ordered Sc0.75Al0.25N in P-43m, #215, -1.5% uniaxial strain along [110]
functional: SevenNet-0+D3(BJ) (machine-learned potential)
strain energy per atom: 1.466 meV/atom
uniaxial stress (+ tensile, − compressive): -2.406 GPa

CdHgSe2 in P-4m2
functional: GGA-PBE
a: 4.413 Å
unit cell dimension c: 6.216 Å
calculated density: 6.460 g cm⁻³
mean nearest-neighbor separation: 2.693 Å
smallest first-neighbour distance of selenium: 2.686 Å
longest Se–X distance (X = first-shell neighbor): 2.711 Å

PtLiSi in F-43m, #216, +3% biaxial strain in the (001) plane
functional: MACE-MPA-0 (machine-learned potential)
volume: 16 Å³ per atom

La2RuAlO6 in P4/mmm, #123
functional: rSCAN
DOS within ~0.2 eV of E_F: 0.167 states/eV per atom
spin polarisation near the Fermi level: -86.80 %

zincblende GaN, at 8 GPa
functional: GGA-PBEsol
low-frequency dielectric constant: 10
experiment: GaN (zincblende, F-43m) at ambient pressure: static permittivity = 9.4 (300 K)

beta-Li2SO4, -3% uniaxial strain along [010], other dimensions held
functional: SevenNet-l3i5 (machine-learned potential)
strain energy per atom: 2.469 meV/atom
uniaxial stress (+ tensile, − compressive): -2.158 GPa

Pt7Sb in Fm-3m, #225
functional: GGA-PBEsol
v_L (polycrystal): 3.961 km/s
transverse sound velocity v_t of the polycrystalline aggregate: 1.470 km/s
elastic Debye temperature θ_D: 198.6 K

BN in Fmm2, #42
functional: GW (G0W0 from PBE)
calculated E_g (direct): 6.231 eV
experiment: BN (hexagonal (layered), P63/mmc): smallest direct gap = 6.42 eV (film, 300 K, photocurrent excitation spectroscopy)